DFT results

Task: estimate the mBJ result for In2MgSeS2Te (P1).
Answer: calculated band gap 2.23 eV

Task: estimate the r2SCAN+D3(BJ) result for 2H-WSe2 (P63/mmc) (+1.5% biaxial strain in the (0001) plane).
Answer: volume 21.0 Å³/atom
Experiment gives unstrained WSe2 (P63/mmc) a volume of 20.15 Å³/atom (diffraction).

Q: What does DFT-HSE06 give for Cs4Cd2SnSi (Amm2) (on the lattice of Cs4Zn2SnSi)?
A: The calculated smallest direct gap is 0.677 eV.

Task: estimate the DFT-HSE06 result for ordered Cd0.5Hg0.25Zn0.25Se (Cm).
Answer: lowest optical phonon at the zone centre (negative if imaginary) 28.97 cm⁻¹

Q: What does r2SCAN+D3(BJ) give for K2PdO2 (Immm)?
A: The mean electronic relative permittivity is 4.025 and the long-wavelength refractive index (mean over directions) is 2.006.

Q: What does DFT-PBEsol give for the yttrium gallium aluminum nitride YGa2AlN4 (Pmm2)?
A: The mean electron mass is 0.22 m_e.

Task: estimate the DFT-PBEsol result for CoNi3Pt2 (P3m1).
Answer: volume 12.3 Å³/atom

Q: What does HISS+SOC give for the indium tantalum selenide InTaSe4 (P2/c) (+2% strain along the [100] axis, no transverse cell relaxation) (remark: doubtful)?
A: The calculated smallest direct gap is 0.719 eV.